Computed values

At the a hydrogen-like model (on r2SCAN+rVV10's band mass) level, a native antimony interstitial in In4Sb3As (No. 215) (remark: a hydrogen-like estimate) shows an EC − ED (HSE06) of 0.00 eV and a distance of the deepest charge transition level from the closer band edge, calculated with HSE06 of 0.03 eV.
At the r2SCAN meta-GGA level, Ba2Ni3N2 (barium nickel nitride) (No. 41) (treated as non-magnetic) shows a volume of 19.3 Å³ per atom.
According to r2SCAN+D4, ThNI (P4/nmm) has a formation enthalpy of -2.07 eV atom⁻¹.
At the r2SCAN+rVV10 level, ErVO4 (erbium vanadium oxide) (No. 88) shows a volume of 11.4 Å³ per atom. In the lab, ErVO4 (I41/amd) shows a volume of 13.17 Å³/atom (diffraction).
At the r2SCAN+rVV10 level, Ca4LaTe5 (calcium lanthanum telluride) (No. 139) shows a B0 of 45 GPa.
At the r2SCAN meta-GGA level, a (101) slab of BiCu3S3 (bismuth copper sulfide) (No. 19) (remark: perhaps lowered by a distortion) shows a specific surface energy of 0.36 J/m².
According to HSE06+D3, Al2GeSe (No. 122) has a magnetization M of 0.00 μB per atom.
At the r2SCAN meta-GGA level, Sr8Mn2FeN8 (C2/m) shows a volume of 18.9 Å³ per atom.